DFT results

DFT-PBEsol run on Ag₃Hf₂₀Sn₁₂V (P3̄1m, #162) finished: volume = 20.4 Å³ per atom
PBE0 run on ordered Ga₀.₂₅Al₀.₇₅N (Pm, #6) finished: volume = 10.6 Å³ per atom
r²SCAN+rVV10 run on ordered Mg₀.₂₅Cd₀.₅Zn₀.₂₅O (Imma, #74) finished: volume = 11.2 Å³ per atom
DFT-r2SCAN run on In₉Rh₄Y₁₁ (Cmmm, #65) finished: volume = 24.3 Å³ per atom
r²SCAN+rVV10 run on Li₂GeO₃ (lithium metagermanate) (Cmc2₁, #36) finished: volume = 10.4 Å³ per atom [experiment: volume = 10.66 Å³/atom (diffraction)]
r²SCAN+rVV10 run on B₄C₁₆N₁₆ZnZr (P3̄m1, #164) finished: volume = 15.2 Å³ per atom
DFT-r2SCAN run on AgIn₃Mg₆ (P2₁/m, #11) finished: volume = 21.6 Å³ per atom
DFT-r2SCAN run on ordered Cs₀.₅Li₀.₅Cl (P4/nmm, #129) finished: volume = 28.5 Å³ per atom
r²SCAN+rVV10 run on Al₂Cd₃Se₆ (R3, #146) finished: volume = 27.1 Å³ per atom
rev-vdW-DF2 run on Sb2Se (P-3m1) finished: volume = 29.0 Å³ per atom
DFT-r2SCAN run on Cu2MoO4 (P-1) finished: volume = 12.4 Å³ per atom
r²SCAN+rVV10 run on PbCl2-type BaBrCl (Pnma) finished: volume = 32.3 Å³ per atom